{"formula": "SnSiO4", "sg": "I-4", "case": "at 10 GPa", "xc": "rigid-ion Morse (force field)", "volume [Å³/atom]": 12.4}
{"formula": "Ti3NiRh2", "sg": "P4/mmm", "xc": "HISS", "volume [Å³/atom]": 14.1}
{"formula": "In₂GaAlAs₃P", "sg": "Cm", "xc": "MACE-MPA-0+D3(BJ) (machine-learned potential)", "lowest optical phonon at the zone centre (negative if imaginary) [cm⁻¹]": 52.16}
{"formula": "Au3VSe4", "sg": "P-43m", "xc": "PET-MAD-S 1.6 (machine-learned potential)", "bulk modulus [GPa]": 28}
{"formula": "lithium indium gallium selenide Li₂InGaSe₄", "sg": "I4̄2m", "xc": "SevenNet-l3i5 (machine-learned potential)", "lowest optical phonon at the zone centre (negative if imaginary) [cm⁻¹]": 61.98}
{"formula": "cesium rubidium aluminum sulfide CsRbAl₂S₄", "sg": "C2", "xc": "optB88-vdW", "formation energy [eV/atom]": -1.63}
{"formula": "Al₅N₂P₃", "sg": "R3m", "xc": "HSE", "computed band gap [eV]": 0.59}
{"formula": "1T-HfS₂", "sg": "P3̄m1", "case": "applied [11̄00]–[112̄0] shear of +4.5%", "xc": "r2SCAN+D3(BJ)", "remark": "without LO-TO splitting", "highest zone-center phonon [cm-1]": 337, "experiment": "unstrained HfS2 (1T, P-3m1): highest zone-centre phonon = 340.2 cm⁻¹ (300 K, Raman scattering)"}